Crystal & Symmetry & Case & Theory & Volume per atom [Å³ per atom] & experiment \\
\hline
Ti3V2Mn3 & Immm & - & GGA-PBEsol & 13 & - \\
AlB2-type ZrB$_{2}$ & - & -1% [0001] uniaxial strain & r²SCAN & 10 & unstrained ZrB2 (P6/mmm): volume = 10.18 Å³/atom (diffraction) \\
monoclinic Re$_{3}$Fe$_{2}$Co$_{3}$ & No. 6 & - & SevenNet-l3i5 (machine-learned potential) & 12 & - \\
triclinic C$_{4}$H$_{20}$Cl$_{6}$Ir$_{2}$O$_{6}$ & No. 2 & - & r2SCAN+D3(BJ) & 11 & - \\
rhombohedral CaCrCl$_{6}$ & No. 148 & - & r2SCAN+rVV10 & 23 & - \\
tetragonal MnCu$_{3}$Zn$_{4}$ & No. 123 & +1.5% equibiaxial strain in (100) & GGA-PBEsol & 13 & - \\
trigonal RhNiCuIn$_{2}$ & No. 156 & under 3 GPa pressure & SevenNet-0 (machine-learned potential) & 17 & - \\
orthorhombic Ta$_{3}$B$_{4}$ & No. 71 & -0.75% [001] uniaxial strain & r²SCAN & 10 & unstrained Ta3B4 (Immm): volume = 10.30 Å³/atom (diffraction) \\
Ni5PdIn2 & I4/mmm & - & GGA-PBEsol & 13 & - \\
hexagonal Hf$_{3}$Zr$_{3}$PtSb$_{2}$ & No. 189 & +2% equibiaxial strain in (0001) & MS-B86bl & 22 & - \\
hexagonal Cu$_{3}$Ni & No. 194 & - & GGA-PBEsol & 11 & - \\
tetragonal V$_{3}$In & No. 123 & - & r2SCAN+SOC & 15 & - \\
C10H4Br2N4S4 & P21/c & at 1 GPa & r2SCAN+D3(BJ) & 14 & C10H4Br2N4S4 (P21/c) at ambient pressure: volume = 15.41 Å³/atom (296 K, diffraction) \\
rhombohedral CdSiCl$_{6}$ & No. 148 & - & GGA-PBEsol & 22 & - \\
trigonal LiAcFeH$_{6}$ & No. 156 & -1% [0001] uniaxial strain & HSE & 10 & - \\
anti-CdCl2-type Y$_{2}$C & - & - & MACE-MPA-0 (machine-learned potential) & 23 & volume = 22.71 Å³/atom (diffraction) \\